Calculated properties

Compound	Symmetry	System	Theory	ΔHf [eV atom⁻¹]	measured
LiCuCoF6	P42nm	-	r2SCAN+U	-2.29	-
Ac2BeO4	C2/m	-	HSE06	-3.15	-
SrZnBr4	I41/amd	-	r2SCAN+rVV10	-1.68	-
AgScSe2	P212121	-	r2SCAN+rVV10	-1.26	-
NaRhH4	Cmcm	-	r2SCAN	-0.24	-
NiOsB	Pnma	-	r2SCAN	-0.08	-
Cr4ReB3	I4/mcm	-	r2SCAN	-0.19	-
Ba4SnI5	C2/m	-	r2SCAN+rVV10	-1.69	-
U5CS3	P63/mcm	no spin	r2SCAN	-0.79	-
BaIn2Se4	I422	-	r2SCAN	-1.24	-
TlTh2Te6	Amm2	-	r2SCAN+rVV10	-1.09	-
KPt4P	P-1	-	r2SCAN	-0.30	-
SrGa2Te4	I422	-	r2SCAN	-0.88	-
AlNb3O6	P63/mcm	-	r2SCAN	-2.71	-
Si4P3H7	P31m	-	r2SCAN	-0.07	-
LiFe2OF5	C2	-	PBE+U	-2.54	-
SrHfO3	R-3	-	PBE0	-3.41	SrHfO3 (Pnma): formation enthalpy -1784 kJ/mol (298 K, Kubaschewski's thermochemical tables)
Rb3AuSn4	Pmmn	-	r2SCAN	-0.39	-
LaMnPb	P4/nmm	-	r2SCAN	-0.46	-
Li2MnSiO4	I-4	-	r2SCAN+U	-2.60	-
LaTaO4	I41/amd	-	r2SCAN	-3.43	-
Ca3MgNi6B2	R-3m	-	r2SCAN	-0.27	-
SrMnF5	Immm	-	r2SCAN+U	-3.40	-
LiAuCl2	P42/mcm	-	rev-vdW-DF2	-1.03	-
Ta5Ge3C	P63/mcm	-	r2SCAN	-0.47	-
YOsIrB2	C2/c	-	r2SCAN	-0.72	-
BaNi(TeO3)2	P-3	-	r2SCAN+U	-1.44	-
I4O10	P-1	-	r2SCAN+rVV10	-0.21	I2O5 (P21/c): formation enthalpy -158.1 kJ/mol (298 K)
Cu4B4S7	C2	-	r2SCAN	-0.24	-
RbInS2	I4/mcm	-	r2SCAN	-1.14	-
LiPd2F6	P42nm	-	r2SCAN	-1.82	-
Li4RhAlGe2	P-4m2	-	r2SCAN	-0.42	-